Simulation summary

Formula; Space group; Case; Theory; Remark; Calculated smallest direct gap [eV]; experiment
Ga3N2P; Imm2; (100) surface, 5.1 Å film; hybrid DFT (HSE06); -; 2.372; -
AlAs3Ga3P; #156; -; DFT (PBEsol); -; 0.822; -
IPSrZr; #160; (11-20)-oriented surface, 8.1 Å thin film; DFT (PBEsol); doubtful: the gap is so narrow that the bands may be crossed or inverted; 0.186; -
CsF5Rb4; #12; (100)-oriented surface, 17.4 Å thin film; hybrid DFT (HSE06); -; 5.509; -
Bi2PoSe2; R3m; sheet, 2 layers; optB86b-vdW; -; 0.265; -
HgPH3; P21/m; sheet, 3 layers; hybrid DFT (HSE06); -; 3.085; -
Cd3Te5Zn2; #119; (100)-oriented surface, 6.7 Å thin film; HISS; -; 2.555; Zn0.40Cd0.60Te (alloy, F-43m): band gap 1.84 eV (film, 4.5 K, exciton photoluminescence plus binding energy)
Cd2Hg2STe3; #8; (010)-oriented surface, 4.5 Å thin film; hybrid DFT (HSE06); -; 2.327; -
CsRbY2Se4; P-6m2; -; hybrid DFT (HSE06); -; 3.607; -
Ge2SiSn; #26; (010)-oriented surface, 21.3 Å thick hydrogen-passivated film; HISS; -; 1.068; -
Br2Cl4Cs2Te; #139; -; N12-SX; -; 3.400; -
Cs2Ge3Te5; #12; (010)-oriented surface, 4.3 Å thin film; hybrid DFT (HSE06); -; 1.104; -
KNO2; P21/c; (001) surface, 10.1 Å film; hybrid DFT (HSE06); -; 4.601; -
BaN2Zr; #129; (100)-oriented surface, 10.3 Å thin film; HSE12s; -; 1.975; bulk BaN2Zr (P4/nmm): smallest direct gap 1.99 eV (298 K, diffuse reflectance)
TiSnS2Se2; Imm2; (110) surface, 10.2 Å film; hybrid DFT (HSE06); -; 1.164; -
BiAlTe3; P21/m; -; HISS+SOC; -; 0.247; -
Al2Cs2P2S; #12; (010)-oriented surface, 4.0 Å thin film; hybrid DFT (HSE06); -; 2.356; -
O8Sr2Zr3; #12; (110)-oriented surface, 16.9 Å thin film; DFT (r2SCAN); -; 4.301; -
CsLiPbSe2; #12; (100)-oriented surface, 7.6 Å thin film; hybrid DFT (HSE06); -; 2.365; -
full-Heusler AuBiSr2; -; (110)-oriented surface, 5.6 Å thin film; DFT (r2SCAN); -; 0.868; -
Mg2HgZnSe4; I-42m; (100) surface, 5.9 Å film; HSEsol; -; 1.461; -
CNSTl; #57; (010)-oriented surface, 6.7 Å thin film; hybrid DFT (HSE06); -; 3.273; -
GaInSSe; #8; sheet, layer count 2; HSE06@PBE; -; 2.706; -
CaS5Sn2; #59; sheet, layer count 3; r2SCAN+rVV10; -; 1.628; -